Simulation summary

r2SCAN+rVV10 predicts that TaNiTe2 (Pmna) has a shear modulus of 20 GPa and a Young's modulus of 53 GPa. r2SCAN predicts that the Pb3ZnZr5 (0001) surface (P63/mcm) has a surface energy of 1.5 J/m². r2SCAN+rVV10 predicts that skutterudite cobalt triarsenide (Im-3) has a volume of 17 Å³ per atom. Experiment gives it a volume of 17.20 Å³/atom (diffraction). r2SCAN+rVV10 predicts that MnBaGeS4 (Fdd2) has a bulk modulus of 39 GPa. r2SCAN+U gives V4MgO10 (P21) a volume of 13 Å³ per atom. r2SCAN gives the Mn8Ge (211) surface (I4/mmm) a work function of 3.9 eV. r2SCAN predicts that ScKTe2 (R-3m) has a shear modulus of 21 GPa and a Young's modulus of 52 GPa. r2SCAN predicts that N2H6AsF5 (Pnn2) has a density of 2.51 g/cm³, an energy above competing phases of 93 meV/atom and a cohesive energy of 3.47 eV/atom. HSE06 predicts that InBi3S6 (P21/m) has a calculated least direct gap of 1.86 eV and a calculated band gap with spin-orbit coupling of 1.36 eV. r2SCAN predicts that Sc4Al2O9 (P21/c) has an energy of formation of -3.6 eV per atom. r2SCAN predicts that the Cu2TlSe2S (110) surface (Cmc21) has a work function of 5.4 eV. r2SCAN+rVV10 predicts that ScYSrTe4 (P2/m) has a volume of 34 Å³ per atom. r2SCAN predicts that PrLiGe2 (Pnma) has an energy of formation of -0.8 eV per atom. r2SCAN predicts that RbScSe2 (R-3m) has a volume of 28 Å³ per atom. r2SCAN predicts that GaCuTi2 (P4/mmm) has a volume of 15 Å³ per atom. r2SCAN gives VNbO5 (Pnma) a net moment of 0.0 μB per atom.